According to HSE06, FeBe3 [P4/mmm, tetragonal] (+1.6% uniaxial strain along [110], other dimensions held) (remark: not the ground state; doubtful: it relaxed to a cell whose proportions differ from the given one's by over 8%) has a mean density of states in a window of roughly ±0.4 eV centred on E_F of 0.230 states/eV per atom, a highest phonon frequency at q = 0 for the cell used in the calculation of 577.1 1/cm, a largest single-site spin moment (m_max) of 2.426 μ_B, an elastic strain energy of 1.726 meV atom⁻¹ and a uniaxial tensile stress (negative in compression) of 3.832 GPa.
At the r²SCAN level, Na2KAt3 [P-3m1, trigonal] shows an electron band mass of 0.23 m0.
According to rSCAN, Mg3Au4Zn [P4/mmm, tetragonal] has a mean density of states in a window of roughly ±0.2 eV centred on E_F of 0.264 states/eV per atom.
At the PET-OMat-S (machine-learned potential) level, ScAlN2 [I41/amd, tetragonal] (-4.5% biaxial strain in the (110) plane) shows an average volume per atom of 9.5 A^3/atom.
According to r²SCAN, AlSc2In [Pmmm, orthorhombic] (on the lattice of MgSc2In) has a mean density of states in a window of roughly ±0.2 eV centred on E_F of 0.816 states/eV per atom, a mean Fermi velocity ⟨v_F⟩ of 2.946 10⁵ m/s, a direction-averaged Drude plasma frequency of 3.588 eV and a ρ_0λ averaged over transport directions of 16.62 10⁻¹⁶ Ω m².
Measurements on Al0.5Ga0.5N (alloy, P63mc) find an electronic permittivity of 4.4 (film, in the basal plane, infrared ellipsometry). According to r2SCAN+D4, GaAlN2 [Cm, monoclinic] (+2.25% uniaxial strain along [100]) has a one-third of the trace of the high-frequency dielectric tensor of 4.803 and a static refractive index n(0) averaged over directions of 2.192.
At the r2SCAN+D4+SOC level, Cd2Si2PSbAs2 [C2, monoclinic] (+2% uniaxial strain along [010], other dimensions held) shows an elastic strain energy of 3.078 meV atom⁻¹ and a uniaxial tensile stress (negative in compression) of 2.005 GPa.
According to r²SCAN, LaMoN3 [Ama2, orthorhombic] (remark: without LO-TO splitting) has a top zone-centre optical mode of 927 1/cm.
According to HSE06, Co6ZnGaSn4 [P6/mmm, hexagonal] (on the lattice of Co6ZnGaGe4) has a calculated bandgap energy of 0.00 eV.
According to r2SCAN+D3(BJ), Hf2SnSSe5 [P3m1, trigonal] (+2.4% uniaxial strain along [11-20]) has an elastic strain energy of 5.089 meV atom⁻¹ and a uniaxial tensile stress (negative in compression) of 2.646 GPa.
In experiments on unstrained CdS (hexagonal, P63mc), the density is 4.82 g/cm³ (298 K). In experiments on unstrained CdS (wurtzite, P63mc), a = 4.16, c = 6.76 Å (300 K). At the r²SCAN level, hexagonal cadmium sulfide (-0.5% uniaxial strain along [1-100]) shows a unit cell dimension a of 4.155 Å, a lattice parameter c of 6.781 Å, a volumetric mass density of 4.716 g/cm3, a mean nearest-neighbour (NN) spacing of 2.545 Å, a shortest center-to-vertex distance in the S coordination polyhedron of 2.545 Å and a longest S bond length in the first coordination shell of 2.551 Å.
According to PET-MAD-S 1.6 (machine-learned potential), InAlPSb [P2221, orthorhombic] has a bulk modulus of 58 GPa.
According to r²SCAN, Ba2AuO2Cl [R-3m, rhombohedral] has an average volume per atom of 26.0 A^3/atom.
At the r²SCAN level, Ba3InO [Pm-3m, cubic] shows a mean density of states in a window of roughly ±0.4 eV centred on E_F of 0.758 states/eV per atom.
At the rSCAN level, Ru2Cu [P-6m2, hexagonal] (on the lattice of Ru2Rh) shows a mean density of states in a window of roughly ±0.2 eV centred on E_F of 0.683 states/eV per atom, a near-E_F spin polarization of 2.01 % and a largest single-site spin moment (m_max) of 1.029 μ_B.
According to r2SCAN+rVV10, SrCoF6 [R-3m, rhombohedral] has an average volume per atom of 12.4 A^3/atom.
At the vdW-DF3-opt2 level, BaMgO2 [P4/nmm, tetragonal] shows a calculated minimum vertical band gap of 2.881 eV.
According to PBEsol, Li4AgCl5 [R3m, rhombohedral] (-1% uniaxial strain along [1-100]) (remark: without LO-TO splitting) has a top zone-centre optical mode of 419 1/cm.
At the SevenNet-l3i5 (machine-learned potential) level, CoAgTe4 [P2/m, monoclinic] (at 1 GPa) shows an average volume per atom of 25.0 A^3/atom.
At the LDA level, Sb2OSe2 [C2/m, monoclinic] (remark: without LO-TO splitting) shows a top zone-centre optical mode of 589 1/cm.
According to PBEsol, Pb4MgS3Se2 [I4mm] has a lowest optical phonon frequency at Γ (imaginary shown as negative) of 23.17 1/cm.
At the MACE-MPA-0 (machine-learned potential) level, iron monoboride [Cmcm, orthorhombic] (+2.4% biaxial strain in the (001) plane) shows a lowest optical phonon frequency at Γ (imaginary shown as negative) of 199.0 1/cm.
According to SevenNet-0 (machine-learned potential), BAl4Sb3As2 [R3m] has a bulk modulus of 57 GPa.
According to TPSS, TiPtGe [P-6m2] has a formation energy from the elements of -0.79 eV atom⁻¹.